Benchmark for NaAlP2O7 (P21/c)

Volume. Calculations give 10.9 Å³/atom with DFT (r2SCAN) and 11.49 Å³/atom with r²SCAN+rVV10. Experiment gives 10.93 Å³/atom (diffraction).